Calculated properties

At the SevenNet-l3i5 (machine-learned potential) level, Fe2PtPdNi8 [Pm] shows a cell volume per atom of 12 Å3/atom.
At the DFT-r2SCAN level, Pb2CO3Br2 [P4/mbm] (at 5 GPa) shows a ΔV/V_0 of -8.602 %.
According to rev-vdW-DF2, Ta3SiC4 [P-43m] (+2% uniaxial strain along [001]) has a calculated VBM–CBM gap of 0.0 eV.
According to SCAN, Cu2ZnHfSe4 [I-42m] (remark: doubtful) has a CBM effective mass of 0.57 m0.
According to DFT-PBE, a two-dimensional crystal of ordered NbS1.5Se0.5 (remark: doubtful) has a work function Φ of 6.0 eV.
According to DFT-PBEsol, Li8HfO6 [R-3] (under biaxial strain of +3% in the (0001) plane) has a unit-cell edge length a of 5.597 angstrom, a lattice constant c of 15.06 angstrom, a calculated density of 4.025 g/cc, a mean nearest-neighbour (NN) spacing of 1.963 angstrom, a shortest Li–neighbor distance in the first coordination shell of 1.922 angstrom and a largest Li–ligand distance in the first coordination shell of 2.641 angstrom.
Measurements on WS2 (P63/mmc) find a smallest direct gap of 1.97 eV (roughly, as the A exciton's energy, at an unstated temperature, by spectroscopic ellipsometry, on exfoliated multilayer flakes). At the DFT (LDA) level, WS2 [P63/mmc] (+4.5% biaxial strain in the (0001) plane) shows a calculated E_g (direct) of 1.305 eV.
According to PET-MAD-S 1.6 (machine-learned potential), TlGaAs2 [P4/mmm] has a cell volume per atom of 23 Å3/atom.
At the DFT-PBEsol level, Hg3SSeTe [Imm2] (on the lattice of Pb3SSeTe) (remark: doubtful) shows a near-Fermi-level density of states (DOS, window half-width ≈ 0.2 eV) of 0.357 states/eV per atom.
According to DFT-PBE, Sr3TiRuO7 [I4mm] has a near-E_F spin polarization of 4.60 %.
According to DFT (LDA), Lu3In2As5 [C2/m] (remark: doubtful) has a ΔH_f of -0.8 eV/atom.
According to RPBE, YSc2Al2N5 [R-3m] (remark: doubtful: it includes the strain energy of another functional's geometry) has a ΔH_f of -1.3 eV/atom.
At the SevenNet-0 (machine-learned potential) level, Zn5Se3Te2 [Imm2] (+1% uniaxial strain along [001]) shows an E(ε) − E(0) of 0.246 meV/atom and a uniaxial stress σ (positive in tension) of 0.309 GPa.
At the PET-OMat-S (machine-learned potential) level, ordered Ge0.2Si0.8C [P3m1] (remark: without LO-TO splitting) shows a highest phonon wavenumber at q = 0 (without LO–TO splitting) of 903 1/cm.
According to DFT-PBE, LaCuHf2O6 [P4/mmm] has a cell volume per atom of 14 Å3/atom.
At the DFT-PBEsol level, Ag5CuSn2 [Pm] (+2.25% shear strain between [001] and [010]) shows a mean nearest-neighbour (NN) spacing of 2.842 angstrom, a shortest Sn–neighbor distance in the first coordination shell of 2.821 angstrom and a largest Sn–ligand distance in the first coordination shell of 3.018 angstrom.
At the PET-MAD-S 1.6 (machine-learned potential) level, NaLiNb2Se6 [R32] shows a cell volume per atom of 23 Å3/atom.
According to DFT-PBEsol, Si2GeO6 [C222] (+2% strain along [100], no Poisson relaxation) has a mean nearest-neighbour (NN) spacing of 1.638 angstrom, a shortest Si–neighbor distance in the first coordination shell of 1.626 angstrom and a largest Si–ligand distance in the first coordination shell of 1.626 angstrom.
According to SevenNet-0 (machine-learned potential), In8TeSSe6 [P3m1] (remark: doubtful: it includes the strain energy of another functional's geometry) has a ΔH_f of -0.5 eV/atom.
When ZnO (wurtzite, P63mc) is measured, the electronic permittivity is 3.7 (298 K). At the PBE+D3 level, B1 zinc(II) oxide shows an average ε_∞ of 5.520.
According to DFT-PBE, CuAu-ordered In0.5Ga0.5Sb (remark: doubtful: the k-mesh, or the interpolation on it, may be too coarse) has a Debye temperature from elastic constants of 188.5 K.
According to EAM (force field), Ti3MoAl8 [Amm2] has a cell volume per atom of 17 Å3/atom.
At the DFT-r2SCAN level, MoSi7C8 [R3m] (under uniaxial strain of +1% in the [0001] direction) shows a cell volume per atom of 11 Å3/atom.
Experimentally, unstrained Au (Fm-3m) has a density of 19.32 g/cm³ (cast). Experimentally, unstrained Au (P63/mmc) has a = 2.9, c = 4.88 Å (diffraction). According to DFT-PBE, hcp gold [P63/mmc] (under biaxial strain of +1% in the (11-20) plane) has a unit-cell edge length a of 2.929 angstrom, a lattice constant c of 4.922 angstrom, a calculated density of 18.17 g/cc, a mean nearest-neighbour (NN) spacing of 2.862 angstrom, a shortest Au–neighbor distance in the first coordination shell of 2.862 angstrom and a largest Au–ligand distance in the first coordination shell of 2.986 angstrom.
At the r2SCAN+rVV10 level, MoReS3Te [P3m1] shows a near-Fermi-level density of states (DOS, window half-width ≈ 0.2 eV) of 0.345 states/eV per atom.
According to WC, PbCoOSe [Cmcm] has a near-Fermi-level density of states (DOS, window half-width ≈ 0.2 eV) of 0.528 states/eV per atom, a near-E_F spin polarization of -69.80 % and a largest atomic spin magnetic moment of 2.102 μB.
According to DFT-PBEsol, InAg3O2 [R-3m] has a calculated density of 7.130 g/cc, a mean nearest-neighbour (NN) spacing of 2.111 angstrom, a unit-cell edge length a of 6.131 angstrom, a lattice constant c of 10.10 angstrom and an average distance from the Ag site to its 2 nearest neighbors of 2.078 angstrom.
At the DFT-r2SCAN level, ordered Hf0.75Zr0.25O2 [P-4m2] shows a calculated VBM–CBM gap of 5.0 eV.
According to DFT-PBE, Pb3Mg3Sb2WO14 [P321] has a calculated density of 6.102 g/cc, a mean nearest-neighbour (NN) spacing of 1.975 angstrom, a unit-cell edge length a of 8.917 angstrom, a lattice constant c of 5.319 angstrom and an average distance from the Mg site to its 4 nearest neighbors of 1.986 angstrom.
According to SevenNet-l3i5 (machine-learned potential), Li2VNbS6 [R-3] has a polycrystalline shear modulus in the Voigt-Reuss-Hill approximation of 30.41 GPa, a Young's modulus (Voigt–Reuss–Hill average) of 77.55 GPa, a single-crystal elastic constant C11 of 84.60 GPa, a single-crystal elastic constant C12 of 28.78 GPa, a single-crystal elastic constant C13 of 48.64 GPa and a single-crystal elastic constant C33 of 110.8 GPa.
According to B3LYP, ordered CdSe0.5Te0.5 [P3m1] has a calculated E_g (direct) of 1.297 eV.
Measurements on unstrained LaScO3 (Pnma) find a band gap of 6.0 eV (onset of optical conductivity). According to AM05, orthorhombic perovskite lanthanum scandium oxide (under uniaxial strain of +1.5% in the [100] direction) has a calculated E_g (direct) of 4.001 eV.